- GaSbAl4N2P4 (space group Cm): PET-OMAD-S (machine-learned potential) average volume per atom 17.7 Å³ per atom
- InAl$_{2}$NSb$_{2}$ (space group Cm, #8): DFT (r2SCAN) average volume per atom 23.2 Å³ per atom
- TaNi$_{5}$ (space group P$\bar{6}$2m, #189): DFT (r2SCAN) average volume per atom 11.5 Å³ per atom
- B1 scandium antimonide: hybrid DFT (HSE06) average volume per atom 25.2 Å³ per atom; vs measured: volume 24.87 Å³/atom (diffraction)
- TiCo (space group Pm$\bar{3}$m, #221): DFT (PBEsol) average volume per atom 12.6 Å³ per atom
- Cu$_{3}$SbSe$_{4}$ (space group I$\bar{4}$2m, #121), -1.5% (110) biaxial strain: DFT (r2SCAN) average volume per atom 22.3 Å³ per atom; vs measured: unstrained Cu3SbSe4 (I-42m): volume 22.59 Å³/atom (diffraction)
- TaW$_{3}$C$_{2}$N$_{2}$ (space group Cm, #8), uniaxially strained by +0.8% along [001]: PET-MAD-S 1.6 (machine-learned potential) average volume per atom 10.5 Å³ per atom
- In$_{3}$Te$_{4}$ (space group R$\bar{3}$m, #166), uniaxially strained by -3% along [0001]: HSE06+D3(BJ) average volume per atom 28.6 Å³ per atom
- HfNb$_{2}$WO$_{10}$ (space group P4, #75), under 10 GPa: DFT (PBEsol) average volume per atom 12.0 Å³ per atom
- Sn (space group P63/mmc): DFT (r2SCAN) average volume per atom 35.3 Å³ per atom; vs measured: Sn (I41/amd): volume 27.06 Å³/atom (298 K, diffraction)
- tungsten diarsenide (space group C2/m, #12): SCAN average volume per atom 16.6 Å³ per atom
- Mo6InSi (space group P4/mmm): DFT (PBEsol) average volume per atom 15.4 Å³ per atom
- CdAlSbS (space group R3m, #160): PET-OMat-S (machine-learned potential) average volume per atom 28.1 Å³ per atom
- Ta$_{5}$Pd (space group C2/m, #12): DFT (r2SCAN) average volume per atom 17.5 Å³ per atom
- TiTaIrCo$_{5}$ (space group Pmm2, #25): DFT (PBEsol) average volume per atom 11.8 Å³ per atom
- ordered Sn$_{0.25}$Si$_{0.75}$S$_{2}$ (space group C2, #5): MACE-MPA-0 (machine-learned potential) average volume per atom 24.8 Å³ per atom
- Au$_{4}$Zn$_{5}$ (space group I4/mmm, #139): PET-OMat-S (machine-learned potential) average volume per atom 16.2 Å³ per atom
- C$_{6}$H$_{3}$I$_{3}$ (space group P2$_{1}$2$_{1}$2$_{1}$, #19), under 1.5 GPa: rVV10 average volume per atom 16.6 Å³ per atom; vs measured: C6H3I3 (P212121) at ambient pressure: volume 18.62 Å³/atom (161 K, diffraction)
- Si$_{4}$CN$_{3}$ (space group Cmmm, #65): PET-MAD-S 1.6 (machine-learned potential) average volume per atom 9.0 Å³ per atom
- Ti$_{6}$SnBi$_{2}$ (space group P$\bar{6}$2m, #189): HISS average volume per atom 19.3 Å³ per atom
- La$_{2}$YScO$_{6}$ (space group P$\bar{6}$m2, #187): SOGGA average volume per atom 19.2 Å³ per atom
- HfNi4S4 (space group I-42m): DFT (r2SCAN) average volume per atom 16.4 Å³ per atom
- SrCdCu$_{4}$O$_{6}$ (space group Pmm2, #25): DFT (PBEsol) average volume per atom 12.4 Å³ per atom
- monoclinic Ti2NbSiGe5 (space group C2, #5), at 4 GPa: DFT (PBEsol) average volume per atom 14.9 Å³ per atom